DFT results

1T-HfS2, +1.5% biaxial strain in the (0001) plane, other dimensions held; GW (G0W0 from r2SCAN); theoretical band gap 2.32 eV; vs expt.: unstrained HfS2 (P-3m1): band gap 1.96 eV
C2F6O3 (#2), at 1.5 GPa; rVV10; volume 11.0 A^3/atom; vs expt.: C2F6O3 (P-1) at ambient pressure: volume 12.73 Å³/atom (diffraction)
Na2TiCl6 (#164); r2SCAN meta-GGA; frequency of the lowest Γ-point optical mode (negative values denote imaginary frequencies) -77.73 cm-1; orientationally averaged electronic relative permittivity ε_r,∞ 3.055; polarization-averaged long-wavelength refractive index 1.748
hexagonal GaS; r2SCAN+D3(BJ); cell length a 3.579 Å; unit-cell parameter c 15.50 Å; ρ 3.930 g cm⁻³; mean nearest-neighbour distance 2.326 Å; shortest S–X distance (X in the first shell) 2.326 Å; d_max from S to its first coordination shell 2.326 Å; vs expt.: a = 3.586 Å (GaS type), density 3.86 g/cm³ (298 K)
ZrFe5 (#216), at 5 GPa; HISS; N(E) within ~0.2 eV of E_F 0.150 states/eV per atom; degree of spin polarisation around E_F 47.77 %; highest spin moment of any atom 3.204 μB
BaOsO3 (#221), at 8 GPa; BEEF-vdW; theoretical band gap 0.00 eV; vs expt.: BaOsO3 (Pm-3m) at ambient pressure: band gap 0 eV (a metal, no gap)
Mg3Te2Se (Immm); SevenNet-l3i5 (machine-learned potential) (remark: without LO-TO splitting); highest optical phonon frequency at Γ 201 cm-1
YLu3Zr2P6 (#38); r2SCAN+SOC; N(E) within ~0.4 eV of E_F 0.255 states/eV per atom
Cu2MgSiSe2Te2 (C2); GW (G0W0 from r2SCAN); theoretical band gap 1.55 eV
HfMoGe (#62), +4.5% biaxial strain in the (100) plane; HISS; N(E) within ~0.4 eV of E_F 0.292 states/eV per atom; strain energy per atom 64.30 meV atom⁻¹; mean in-plane stress (negative in compression) 12.84 GPa
Mo3Rh (#194), on the lattice of Ru3Rh; HISS+SOC; N(E) within ~0.2 eV of E_F 0.900 states/eV per atom
Cs4AgI3 (#65), at 2 GPa; r2SCAN meta-GGA; cell length a 10.46 Å; unit-cell parameter b 14.72 Å; unit-cell parameter c 5.179 Å; ρ 4.249 g cm⁻³; mean nearest-neighbour distance 3.650 Å; shortest Ag–X distance (X in the first shell) 3.617 Å
Na2ZrO3 (#65); DFT (PBEsol); orientationally averaged electronic relative permittivity ε_r,∞ 3.789; polarization-averaged long-wavelength refractive index 1.946; vs expt.: Na2ZrO3 (C2/c): refractive index 1.8 (at 589 nm, greatest principal value)
PbO2 (#87), -3% uniaxial strain along [110]; DFT (PBEsol) (remark: without LO-TO splitting); highest optical phonon frequency at Γ 604 cm-1; vs expt.: unstrained PbO2 (P42/mnm): highest zone-centre phonon 653 cm⁻¹ (Raman)
ordered Mg0.2Cd0.2Zn0.6S (#160); r2SCAN meta-GGA; cell length a 3.904 Å; unit-cell parameter c 48.33 Å; ρ 3.851 g cm⁻³; mean nearest-neighbour distance 2.371 Å; shortest Zn–X distance (X in the first shell) 2.331 Å; d_max from Zn to its first coordination shell 2.372 Å
Cs2NiO2 (#139); PBEsol+SOC; net magnetization 0.40 μB/atom
CaSnSSe (#25); PET-MAD-S 1.6 (machine-learned potential); frequency of the lowest Γ-point optical mode (negative values denote imaginary frequencies) 17.32 cm-1
Ca2CuO3 (#71); r2SCAN meta-GGA; formation energy from the elements -2.40 eV atom⁻¹
Rb2KTcO4 (#82), at 10 GPa; r2SCAN meta-GGA; cell length a 6.221 Å; unit-cell parameter c 6.768 Å; ρ 4.715 g cm⁻³; mean nearest-neighbour distance 2.100 Å; shortest Rb–X distance (X in the first shell) 2.611 Å; d_max from Rb to its first coordination shell 2.728 Å
YCoH6 (#166); DFT (PBEsol) (remark: without LO-TO splitting); highest optical phonon frequency at Γ 2003 cm-1
VMo2 (#139); DFT (PBEsol); volume 14.5 A^3/atom
NbV2Au9 (#164); DFT (PBEsol); net magnetization 0.73 μB/atom
Sb2O5 (#43), -2% biaxial strain in the (001) plane; HSE06 hybrid DFT; theoretical band gap 2.93 eV; vs expt.: Sb2O5 (phase not stated): band gap 3.0 eV (anodic passive film on the metal)
wurtzite BeTe (#186); r2SCAN meta-GGA; volume 22.7 A^3/atom